Simulation summary

In experiments on Ni2SiO4 (Fd-3m), the bulk modulus is 214 GPa (spinel, powder, static compression XRD). DFT-PBEsol gives Ni2SiO4 (space group Fd-3m) a B_0 of 222 GPa.

Measurements on SnTe (Fm-3m) find a formation enthalpy of -61.2 kJ/mol (NaCl structure (B1), 298 K). HSE06, corrected for spin-orbit coupling gives rock-salt SnTe (space group Fm-3m) a heat of formation of -0.3 eV per atom.

Experimentally, SiC (F-43m) has an electronic permittivity of 6.52 (3C, index squared extrapolated to zero photon energy, refractive index extrapolation). B3LYP gives zinc-blende SiC an ion-clamped dielectric constant of 6.19.

As measured, Ni3TeO6 (R3) has a = 5.11, c = 13.74 Å (trigonal (rhombohedral lattice), corundum-related, 300 K, hexagonal setting, X-ray diffraction). DFT-PBEsol gives rhombohedral Ni₃TeO₆ (space group R3) a lattice constant a of 5.071 angstrom and a c of 13.749 angstrom.

B3LYP predicts that monoclinic Bi₇O₅F₁₁ (space group C2) (remark: it relaxed far from the starting structure) has a heat of formation of -2.1 eV per atom.

Measurements on GaAgSe2 (I-42d) find a = 5.985, c = 10.9 Å (chalcopyrite, 298 K). optB86b-vdW gives chalcopyrite GaAgSe₂ (space group I4̄2d) a lattice constant a of 6.000 angstrom and a c of 11.141 angstrom.

Measurements on ZrSi2 (Cmcm) find a formation enthalpy of -159 kJ/mol (C49, 298 K). rVV10 predicts that C49 ZrSi₂ has a heat of formation of -0.5 eV per atom.

As measured, AgIO3 (Pca21) has a band gap of 3.4 eV (approximate value). HSE06+D3 predicts that AgIO3 (space group Pca21) has a calculated minimum direct band gap of 4.06 eV.

revPBE+D3 predicts that tetragonal Rh₂GdSi₂ (space group I4/mmm) has a longitudinal acoustic velocity (v_L) of 5.93 km/s, a transverse sound velocity v_t of 3.44 km/s and a T_D of 451 K.

As measured, GaVNi2 (Fm-3m) has a volume of 12.23 Å³/atom (diffraction). revPBE+D3 predicts that Heusler GaVNi₂ has a mean atomic volume of 12 Å³/atom.

revPBE+D3 predicts that monoclinic Nb₂Cs₃AsSe₁₁ (space group Cc) has a calculated band gap E_g of 1.2 eV.

AM05 gives tetragonal SnCdTl₂Se₄ (space group I4̄2m) a mean atomic volume of 28 Å³/atom.

In experiments on Mo5Si3 (I4/mcm), the formation enthalpy is -310.6 kJ/mol, or -0.4024 eV/atom (298 K, thermochemical tables). revPBE predicts that tetragonal Mo₅Si₃ has a heat of formation of -0.4 eV per atom.

Measurements on Os2Sc (P63/mmc) find a = 5.179, c = 8.484 Å (hexagonal Laves C14, MgZn2-type, 300 K, powder XRD). LAK predicts that MgZn2-type Os₂Sc has a lattice constant a of 5.223 angstrom and a c of 8.560 angstrom.

Experiment gives AuAgTe4 (P2/c) a highest zone-centre phonon of 158 cm⁻¹ (300 K, polarized Raman). PET-OMAD, harmonic, on a structure that the potential relaxed and DFT didn't gives sylvanite AuAgTe₄ (remark: without LO-TO splitting) a highest Γ-point phonon frequency of 163 cm⁻¹.

As measured, TlS (I4/mcm) has a volume of 25.76 Å³/atom (diffraction). B3LYP predicts that tetragonal TlS (space group I4/mcm) has a mean atomic volume of 30 Å³/atom.